First-principles data

Arsenic substituting for tellurium in ordered MoSe₁.₅Te₀.₅ (P3m1, #156) (1 in every 4 substituted) was studied in PBE+D3(BJ), where its lattice parameter a equals 3.314 Å, its unit-cell edge length c equals 12.87 Å, its average distance from the dopant site to its 3 nearest neighbors equals 2.568 Å and its atomic volume change ΔΩ/Ω_0 equals -1.718 %.

Within r2SCAN meta-GGA, thallium lead iodide (Cmcm, #63) is found to have a lattice parameter a of 4.662 Å, a unit cell dimension b of 15.23 Å and a unit-cell edge length c of 11.90 Å. In experiments on it, a = 4.625, b = 14.885, c = 11.857 Å (diffraction, on the paper's own axes).

Within DFT (PBEsol), Bi₂NiS₆Ti (R3, #146) (remark: not the ground state) is found to have a lattice parameter a of 6.556 Å and a unit-cell edge length c of 16.40 Å.

Within PBE+D3(BJ), arsenic substituting for selenium (site 4 of 4) in NbSe₄W (P3̄m1, #164) (1 in every 24 substituted) is found to have a lattice parameter a of 3.341 Å, a unit-cell edge length c of 25.27 Å, an average distance from the dopant site to its 3 nearest neighbors of 2.587 Å and an atomic volume change ΔΩ/Ω_0 of -0.453 %.

body-centered cubic lithium was studied in DFT (PBE), where its lattice parameter a equals 3.439 Å. When it is measured, a = 3.5 Å (bcc, 298 K).

Within DFT (PBEsol), Co₄Rh (I4/m, #87) is found to have a lattice parameter a of 5.615 Å, a unit-cell edge length c of 3.548 Å, a D_calc of 10.05 g/cm^3, an average nearest-neighbour interatomic distance of 2.454 Å and a separation of the closest pair of atoms of 2.438 Å.

Within DFT (PBEsol), CdZnF4 (Cmmm) is found to have a lattice parameter a of 6.954 Å, a unit cell dimension b of 7.005 Å, a unit-cell edge length c of 3.301 Å, a D_calc of 5.242 g/cm^3, an average nearest-neighbour interatomic distance of 2.062 Å and a separation of the closest pair of atoms of 1.993 Å.

Hg substituting for Ga (site 1 of 2) in Ga2Al4PAs5 (P3m1) (12.5% Hg) was studied in DFT (PBEsol), where its lattice parameter a equals 3.981 Å, its unit-cell edge length c equals 19.75 Å, its average distance from the dopant site to its 4 nearest neighbors equals 2.584 Å and its atomic volume change ΔΩ/Ω_0 equals 0.765 %.

Within r2SCAN meta-GGA, C₃Ta₂Zr (Pmmn, #59) is found to have a lattice parameter a of 3.208 Å, a unit cell dimension b of 4.553 Å and a unit-cell edge length c of 9.631 Å.

Within rev-vdW-DF2, lead bromide (P6₃mc, #186) is found to have a lattice parameter a of 4.421 Å and a unit-cell edge length c of 12.54 Å.

AgAuBi₂K₄ (C2/m, #12) was studied in DFT (PBE), where its lattice parameter a equals 8.257 Å, its unit cell dimension b equals 10.81 Å, its unit-cell edge length c equals 6.586 Å, its D_calc equals 4.966 g/cm^3, its average nearest-neighbour interatomic distance equals 3.222 Å and its average distance d_avg from Bi to the 2 nearest atoms equals 2.797 Å.

Within DFT (PBEsol), WMo (Imma) is found to have a lattice parameter a of 3.142 Å, a unit cell dimension b of 4.444 Å, a unit-cell edge length c of 8.878 Å, a D_calc of 14.99 g/cm^3, an average nearest-neighbour interatomic distance of 2.718 Å and a separation of the closest pair of atoms of 2.718 Å.